We ran DFT-PBEsol on B20 MnSi (space group #198) (at 5 gigapascals) and found that its cell volume per atom is 11 Å3/atom. In the lab, MnSi (P213) at ambient pressure shows a volume of 11.84 Å³/atom (diffraction). We ran vdW-DF3-opt2 on La2Cr2CSi2 (space group I4/mmm) (at 4 GPa) and found that its cell volume per atom is 17 Å3/atom. We ran DFT (LDA) on SiSSe (space group #119) and found that its cell volume per atom is 22 Å3/atom. When Pu₂Pt₂Ga (space group #127) is calculated with DFT-HSE06 (remark: not the ground state), the cell volume per atom is 22 Å3/atom. When Ga₆Al₂P₅Sb₃ (space group #160) ((112̄0) in-plane biaxial strain of -0.8%) is calculated with DFT-r2SCAN, the cell volume per atom is 23 Å3/atom. We ran PET-OMAD-S+D3(BJ) (machine-learned potential) on C₂₂H₁₇N (space group #5) (at 3 gigapascals) and found that its cell volume per atom is 8 Å3/atom. Experiment gives C22H17N (C2) at ambient pressure a volume of 9.67 Å³/atom (133 K, diffraction). We ran r²SCAN+rVV10 on SrInN (space group P4/nmm) and found that its cell volume per atom is 21 Å3/atom. We ran DFT-PBEsol on CaRhS₃ (space group #63) and found that its cell volume per atom is 18 Å3/atom. We ran SevenNet-l3i5 (machine-learned potential) on Zr₆O₃N (space group #146) and found that its cell volume per atom is 14 Å3/atom. We ran DFT-r2SCAN on SrPbLa₂CoTe₂O₁₂ (space group #146) and found that its cell volume per atom is 13 Å3/atom. We ran r²SCAN+D3(BJ) on CS₁₄ (space group #166) (at 2 gigapascals) and found that its cell volume per atom is 23 Å3/atom. In the lab, CS14 (R-3m) at ambient pressure shows a volume of 25.30 Å³/atom (diffraction). We ran PET-MAD-S 1.6 (machine-learned potential) on NaInHfF₆ (space group #149) ((101̄0) in-plane biaxial strain of +2%) and found that its cell volume per atom is 19 Å3/atom.